| crystal | space group | functional | density of electronic states g(E) within roughly 0.4 eV on either side of the Fermi level [states/eV per atom] | G$_{VRH}$ [GPa] | polycrystalline Young's modulus (Hill) [GPa] | c$_{11}$ [GPa] | c$_{12}$ [GPa] | c$_{44}$ [GPa] | observed |
|---|---|---|---|---|---|---|---|---|---|
| B2 ruthenium monoaluminide | Pm-3m, no. 221 | GGA-PBEsol | 0.733 | 116.2 | 296.6 | 342.6 | 159.9 | 136.6 | shear modulus = 106 GPa (polycrystal, experimental column of Table 8), Young's modulus = 267 GPa |